Y2FeC (Immm, no. 71) (+0.5% isotropic strain within the (001) plane) was studied in PBEsol, where its volume equals 20.2 Å³/atom.

Within HSE06+D3(BJ), C2H2N6O4 (P21/c) is found to have a volume of 11.3 Å³/atom. Experiment gives it a volume of 11.47 Å³/atom (293 K, diffraction).

Within r²SCAN+rVV10, Ni3AgSn2Sb (Cm) (-1.5% biaxial strain in the (100) plane) is found to have a volume of 16.8 Å³/atom.

Ni4BiSn2Sb (I4/mmm) was studied in SOGGA11, where its volume equals 19.5 Å³/atom.

YPtSiGe (Amm2) was studied in r2SCAN, where its volume equals 18.8 Å³/atom.

MnPt6In (P4/mmm, no. 123) was studied in SevenNet-0 (machine-learned potential), where its volume equals 16.0 Å³/atom.

V4Mo3 (I4/mmm, no. 139) was studied in PBEsol, where its volume equals 13.9 Å³/atom.

VCo3 (Pm-3m) (+0.8% biaxial strain in the (001) plane) was studied in TM, where its volume equals 10.6 Å³/atom. When unstrained VCo3 (P6/mmm) is measured, the volume is 11.21 Å³/atom (diffraction).

SrPb2Sb2 (R-3m) was studied in LDA, where its volume equals 32.8 Å³/atom.

Cs2GeBr4 (I4/mmm, no. 139) was studied in r2SCAN, where its volume equals 39.5 Å³/atom.

Nb2GaC MAX phase (P63/mmc) (+0.8% uniaxial strain along [11-20]) was studied in PBEsol, where its volume equals 14.2 Å³/atom.

Within SevenNet-0 (machine-learned potential), Pb5SnSe6 (P-3m1, no. 164) (+3% isotropic strain within the (11-20) plane) is found to have a volume of 30.7 Å³/atom.